Computed values

GW (G₀W₀@PBE) run on L12 TiPd3, -3% biaxial strain in the (111) plane finished: calculated E_gap = 0.00 eV
r²SCAN+D3(BJ) run on CBrAs (space group R3m) finished: E_form = 0.95 eV atom⁻¹
r²SCAN run on AgAlSiTe4 (space group I-4, no. 82) finished: effective mass of electrons = 0.49 m0
DFT-LDA run on Sr3Sb2O8 (space group R-3m, no. 166) finished: effective mass of electrons = 0.36 m0
MACE-MPA-0 (machine-learned potential) run on Cd3Hg3Se5Te (space group C2/m, no. 12) finished: bulk modulus B = 41 GPa
PET-OMat-S (machine-learned potential) run on gadolinium cobalt aluminum silicide Gd2CoAl4Si2 (space group I4/mmm, no. 139) finished: GH = 63.33 GPa, VRH Young's modulus = 153.6 GPa, C11 = 177.0 GPa, C12 = 46.21 GPa, C13 = 41.93 GPa, C33 = 188.8 GPa
AM05 run on rutile tungsten dioxide (space group P42/mnm, no. 136) finished: V/N = 11.0 Å³ per atom [measured: WO2 (P21/c): volume 11.09 Å³/atom (diffraction)]
mBEEF run on manganese aluminum silicide Mn2Al2Si (space group P-3m1, no. 164) finished: magnetic moment per atom = 0.93 μ_B/atom
r²SCAN run on intermetallic Au6ZnGa (space group Pmmm, no. 47) finished: electronic density of states near the Fermi level (within about 0.4 eV) = 0.267 states/eV per atom
PET-OMAD-S (machine-learned potential) run on Sn2Hg3Se2Te3 (space group C2/m, no. 12) (remark: without LO-TO splitting) finished: highest phonon wavenumber at q = 0 (without LO–TO splitting) = 126 cm-1
LAK run on zirconium nitride Zr4N3 (space group R3m, no. 160), +1.6% biaxial strain in the (0001) plane (remark: doubtful: the average over energy may be far from the value at the Fermi level itself, and can even change the other way) finished: electronic density of states near the Fermi level (within about 0.2 eV) = 0.642 states/eV per atom
PET-OMAD-S+D3(BJ) (machine-learned potential) run on orthorhombic barium disilicide, +0.75% biaxial strain in the (010) plane finished: ΔE vs. the undeformed cell = 0.585 meV per atom, direction-averaged in-plane stress σip (positive for tension) = 0.483 GPa